Computed values

Mo7Nb8AsO32 in No. 42
functional: r2SCAN+U
theoretical band gap: 1.4 eV

CdTl2Br2Cl2 in No. 40
functional: G0W0 with spin-orbit coupling
theoretical band gap: 4.5 eV

In4K2O7 in No. 162
functional: HSE06
theoretical band gap: 3.0 eV

quartz-type gallium orthophosphate
functional: HSE06
theoretical band gap: 6.7 eV
lab value: band gap 7.1 eV

Sn6TiLa17O36 in No. 1
functional: HSE06
theoretical band gap: 2.1 eV

CuCr2O4 in I41/amd
functional: HSE06
theoretical band gap: 2.2 eV

BiSbO4 in Pnna
functional: HSE06
theoretical band gap: 4.3 eV

caesium tetrabromozincate in No. 62
functional: HSE06
theoretical band gap: 5.2 eV

AgZn2AlSe4 in I-42m
functional: G0W0 with spin-orbit coupling
theoretical band gap: 2.5 eV

Cs3CO3Cl in No. 167
functional: r2SCAN+rVV10
theoretical band gap: 3.9 eV

Mg4SiS6 in No. 9
functional: HSE06
theoretical band gap: 3.8 eV

Ga8Be15Cu8BTe32 in No. 81
functional: HSEsol
theoretical band gap: 0.0 eV

BeHgTe2 in No. 122
functional: an optimally tuned hybrid with spin-orbit coupling
theoretical band gap: 1.8 eV

InBiBa2S5 in No. 36
functional: G0W0 with spin-orbit coupling
theoretical band gap: 2.5 eV
lab value: optical gap 1.55 eV (powder, 298 K, diffuse reflectance)

ZnCd2S3 in No. 44
functional: HSE06
theoretical band gap: 2.4 eV

Gd2SrO4 in No. 62
functional: HSE06
theoretical band gap: 5.1 eV